Calculated properties

We ran r2SCAN meta-GGA on α-TiPt and found that its volume is 15 A^3/atom. Measurements on TiPt (Pm-3m) find a volume of 16.26 Å³/atom (diffraction). When Ca4Mg2As2BiSb (Cm) (+1% uniaxial strain along [001]) is calculated with LAK, the volume is 29 A^3/atom. When trigonal HfSn4Se10 (P-3m1, no. 164) (ε_biax = -0.75% in the (0001) plane) is calculated with r2SCAN+D3(BJ), the volume is 26 A^3/atom. When monoclinic C10H8N2S2 (P21/c, no. 14) (at p = 1 GPa) is calculated with r2SCAN+D3(BJ)-ATM, the volume is 10 A^3/atom. When C10H8N2S2 (P21/c) at ambient pressure is measured, the volume is 10.94 Å³/atom (153 K, diffraction). We ran r2SCAN meta-GGA on rhombohedral WTi2Mo2C5 (R3m, no. 160) (ε_biax = -1.2% in the (0001) plane) and found that its volume is 10 A^3/atom. When tetragonal In3GaAs4 (I4/mmm, no. 139) (at p = 0.5 GPa) is calculated with DFT (PBEsol), the volume is 22 A^3/atom. When orthorhombic Li6TaBiO8 (Fmm2, no. 42) is calculated with DFT (PBEsol), the volume is 10 A^3/atom. We ran rVV10 on Nb2Mo3Se10 (Cm) and found that its volume is 22 A^3/atom. When LiBa2PtO6 (I4/mmm) is calculated with DFT (PBEsol), the volume is 13 A^3/atom. We ran r2SCAN meta-GGA on trigonal Mo2IrO6 (P-3m1, no. 164) (at p = 2.5 GPa) (remark: not the ground state) and found that its volume is 10 A^3/atom. When tetragonal SrCuO2 (-1.5% axial strain in the [001] direction) is calculated with CHGNet 0.3.0 (machine-learned potential), the volume is 13 A^3/atom. When monoclinic BaAg2SnSSe3 (Cm, no. 8) is calculated with r2SCAN-L, the volume is 28 A^3/atom.